DFT results

compound  symmetry  system  theory  remark  result  experimental value
2H-tungsten disulfide  -  T = 300 K  r²SCAN+rVV10  -  lattice thermal conductivity (a) 200 W/(m K); lattice thermal conductivity (b) 200 W/(m K); lattice thermal conductivity (c) 3.9 W/(m K)  thermal conductivity = 124 W/(m K) (in the basal plane, 295 K), thermal conductivity = 2.9 W/(m K) (along c, 295 K, frequency-domain thermoreflectance)
cubic Ca6Sn2NH  Fm-3m, No. 225  T = 300 K  r²SCAN  -  lattice thermal conductivity 3.8 W/(m K); isotopically pure lattice thermal conductivity 3.9 W/(m K); lattice thermal conductivity in 100 nm grains 2.9 W/(m K); lattice thermal diffusivity 2.5 mm²/s; isochoric heat capacity 1.53 MJ/(m³ K); heat capacity weighted anharmonic linewidth percent of frequency 2.1  -
tetragonal SrMgSbF  P4/nmm, No. 129  T = 600 K  r²SCAN  -  lattice thermal conductivity 1.6 W/(m K); isotopically pure lattice thermal conductivity 1.6 W/(m K); lattice thermal conductivity in 100 nm grains 1.3 W/(m K); lattice thermal diffusivity 0.91 mm²/s; isochoric heat capacity 1.73 MJ/(m³ K); heat capacity weighted anharmonic linewidth percent of frequency 6.0  -
orthorhombic Cu3NbTe2Se2  Cmm2, No. 35  T = 300 K  r²SCAN+rVV10  -  lattice thermal conductivity 5.4 W/(m K); isotopically pure lattice thermal conductivity 5.5 W/(m K); lattice thermal conductivity in 100 nm grains 2.8 W/(m K); lattice thermal diffusivity 3.3 mm²/s; isochoric heat capacity 1.64 MJ/(m³ K); heat capacity weighted anharmonic linewidth percent of frequency 1.2  -
tetragonal Ba2HfO4  I4/mmm, No. 139  T = 600 K  r²SCAN  -  lattice thermal conductivity (a) 2.5 W/(m K); lattice thermal conductivity (b) 2.5 W/(m K); lattice thermal conductivity (c) 1.9 W/(m K)  -
orthorhombic Co5B16  Pmma, No. 51  T = 600 K  r²SCAN  metallic, and in good metals electrons carry most of the heat; the lattice part leaves out scattering by electrons, so may be too high  lattice thermal conductivity 6.9 W/(m K); isotopically pure lattice thermal conductivity 7.1 W/(m K); lattice thermal conductivity in 100 nm grains 5.5 W/(m K); lattice thermal diffusivity 1.4 mm²/s; isochoric heat capacity 4.95 MJ/(m³ K); heat capacity weighted anharmonic linewidth percent of frequency 2.0  -
orthorhombic YWB4  Pbam, No. 55  T = 600 K  r²SCAN  -  lattice thermal conductivity (a) 14 W/(m K); lattice thermal conductivity (b) 13 W/(m K); lattice thermal conductivity (c) 21 W/(m K)  -
monoclinic CsRbSnTeS2  C2/m, No. 12  T = 300 K  r²SCAN+rVV10  -  lattice thermal conductivity (a) 0.46 W/(m K); lattice thermal conductivity (b) 0.65 W/(m K); lattice thermal conductivity (c) 0.41 W/(m K)  -
tetragonal Cd3Mn2Te5  I-4m2, No. 119  T = 300 K  r²SCAN+rVV10  -  lattice thermal conductivity (a) 4.1 W/(m K); lattice thermal conductivity (b) 4.1 W/(m K); lattice thermal conductivity (c) 3.0 W/(m K)  -
tetragonal SrHCl (strontium hydride chloride)  P4/nmm, No. 129  T = 600 K  r²SCAN  -  lattice thermal conductivity 1.9 W/(m K); isotopically pure lattice thermal conductivity 1.9 W/(m K); lattice thermal conductivity in 100 nm grains 1.7 W/(m K); lattice thermal diffusivity 0.99 mm²/s; isochoric heat capacity 1.89 MJ/(m³ K); heat capacity weighted anharmonic linewidth percent of frequency 6.7  -
orthorhombic GdLu7O12  I2_12_12_1, No. 24  T = 300 K  r²SCAN  -  lattice thermal conductivity 12 W/(m K); isotopically pure lattice thermal conductivity 12 W/(m K); lattice thermal conductivity in 100 nm grains 5.6 W/(m K); lattice thermal diffusivity 5.0 mm²/s; isochoric heat capacity 2.38 MJ/(m³ K); heat capacity weighted anharmonic linewidth percent of frequency 1.3  -
tetragonal ZnAu2O4  I4_1/amd, No. 141  T = 300 K  r²SCAN  -  lattice thermal conductivity (a) 13 W/(m K); lattice thermal conductivity (b) 13 W/(m K); lattice thermal conductivity (c) 1.8 W/(m K)  -
hexagonal Li2TaNbO4  P-6m2, No. 187  T = 600 K  r²SCAN  -  lattice thermal conductivity (a) 12 W/(m K); lattice thermal conductivity (b) 12 W/(m K); lattice thermal conductivity (c) 1.9 W/(m K)  -
monoclinic Ba2CaGa2As4  C2/m, No. 12  T = 600 K  r²SCAN+rVV10  -  lattice thermal conductivity 1.0 W/(m K); isotopically pure lattice thermal conductivity 1.0 W/(m K); lattice thermal conductivity in 100 nm grains 0.87 W/(m K); lattice thermal diffusivity 0.67 mm²/s; isochoric heat capacity 1.54 MJ/(m³ K); heat capacity weighted anharmonic linewidth percent of frequency 4.4  -
monoclinic PdNb2O6  C2/c, No. 15  T = 300 K  r²SCAN  -  lattice thermal conductivity 5.9 W/(m K); isotopically pure lattice thermal conductivity 5.9 W/(m K); lattice thermal conductivity in 100 nm grains 4.1 W/(m K); lattice thermal diffusivity 2.4 mm²/s; isochoric heat capacity 2.41 MJ/(m³ K); heat capacity weighted anharmonic linewidth percent of frequency 1.9  -
Mg3HgO4  Pmn21  at 300 K  r²SCAN  -  lattice thermal conductivity (a) 11 W/(m K); lattice thermal conductivity (b) 8.7 W/(m K); lattice thermal conductivity (c) 14 W/(m K)  -
MgZnNiTi3O9  P3  at 300 K  r²SCAN+U  -  lattice thermal conductivity (a) 5.6 W/(m K); lattice thermal conductivity (b) 5.6 W/(m K); lattice thermal conductivity (c) 6.4 W/(m K)  -
BaCuInF7  C2/c  at 300 K  r²SCAN  -  lattice thermal conductivity (a) 1.9 W/(m K); lattice thermal conductivity (b) 1.7 W/(m K); lattice thermal conductivity (c) 1.7 W/(m K)  -
triclinic Ba2Cu2GaF12  P-1, No. 2  T = 300 K  r²SCAN  -  lattice thermal conductivity 1.7 W/(m K); isotopically pure lattice thermal conductivity 1.8 W/(m K); lattice thermal conductivity in 100 nm grains 1.5 W/(m K); lattice thermal diffusivity 0.64 mm²/s; isochoric heat capacity 2.72 MJ/(m³ K); heat capacity weighted anharmonic linewidth percent of frequency 3.8  -
monoclinic GeAsSe  C2/m, No. 12  T = 300 K  r²SCAN+rVV10  -  lattice thermal conductivity (a) 1.5 W/(m K); lattice thermal conductivity (b) 16 W/(m K); lattice thermal conductivity (c) 5.2 W/(m K)  -
rhombohedral barium titanate  R3m, No. 160  T = 600 K  r²SCAN  -  lattice thermal conductivity (a) 3.8 W/(m K); lattice thermal conductivity (b) 3.8 W/(m K); lattice thermal conductivity (c) 3.6 W/(m K)  -
MgBeTe2  Pmn21  at 600 K  r²SCAN+rVV10  -  lattice thermal conductivity 5.8 W/(m K); isotopically pure lattice thermal conductivity 6.0 W/(m K); lattice thermal conductivity in 100 nm grains 3.6 W/(m K); lattice thermal diffusivity 4.0 mm²/s; isochoric heat capacity 1.46 MJ/(m³ K); heat capacity weighted anharmonic linewidth percent of frequency 1.9  -
orthorhombic NdPS  Pnma, No. 62  T = 300 K  r²SCAN  -  lattice thermal conductivity 5.9 W/(m K); isotopically pure lattice thermal conductivity 6.0 W/(m K); lattice thermal conductivity in 100 nm grains 3.9 W/(m K); lattice thermal diffusivity 3.5 mm²/s; isochoric heat capacity 1.70 MJ/(m³ K); heat capacity weighted anharmonic linewidth percent of frequency 0.90  -
rhombohedral Ba2MgB6O12  R-3, No. 148  T = 300 K  r²SCAN  -  lattice thermal conductivity 2.7 W/(m K); isotopically pure lattice thermal conductivity 2.7 W/(m K); lattice thermal conductivity in 100 nm grains 2.0 W/(m K); lattice thermal diffusivity 1.2 mm²/s; isochoric heat capacity 2.16 MJ/(m³ K); heat capacity weighted anharmonic linewidth percent of frequency 3.4  -